- ErNiO3 (erbium nickelate) (Pnma): r²SCAN volume 10.3 Å³/atom [experiment: ErNiO3 (P21/c): volume 10.52 Å³/atom (diffraction)]
- Sc2Ir3Al (P-3m1): r²SCAN volume 15.4 Å³/atom
- MoCoTeO6 (P21212): r2SCAN+U+rVV10 volume 12.8 Å³/atom [experiment: volume 13.10 Å³/atom (diffraction)]
- BaTiAs2O8 (C2/m): r2SCAN+rVV10 volume 14.4 Å³/atom
- Zn3Zr (Pm-3m), non-spin-polarized: r²SCAN volume 16.4 Å³/atom
- CdO (Fm-3m): r²SCAN volume 13.0 Å³/atom [experiment: volume 12.94 Å³/atom (diffraction)]
- In3Zr3Hf2 (Immm): r²SCAN volume 22.1 Å³/atom
- SnLaO (P4/nmm): rev-vdW-DF2 volume 23.1 Å³/atom
- Ni7HgC32O32 (R3): r2SCAN+rVV10 volume 16.8 Å³/atom
- CrPr7Cs24O24 (Cm): GGA-PBEsol volume 27.1 Å³/atom
- Tb4CBi2 (I4/mmm): r²SCAN volume 26.9 Å³/atom
- Gd2Si2O7 (gadolinium pyrosilicate) (Pnma): r²SCAN volume 13.2 Å³/atom [experiment: Gd2Si2O7 (P-1): volume 12.29 Å³/atom (diffraction)]
- hexagonal GST: vdW-DF-cx volume 29.3 Å³/atom
- LuPdGa (Pnma): r²SCAN volume 18.6 Å³/atom
- SnTe5 (C2): r²SCAN volume 33.2 Å³/atom
- Zn16Mg7PbS24 (Pm): r2SCANh volume 21.0 Å³/atom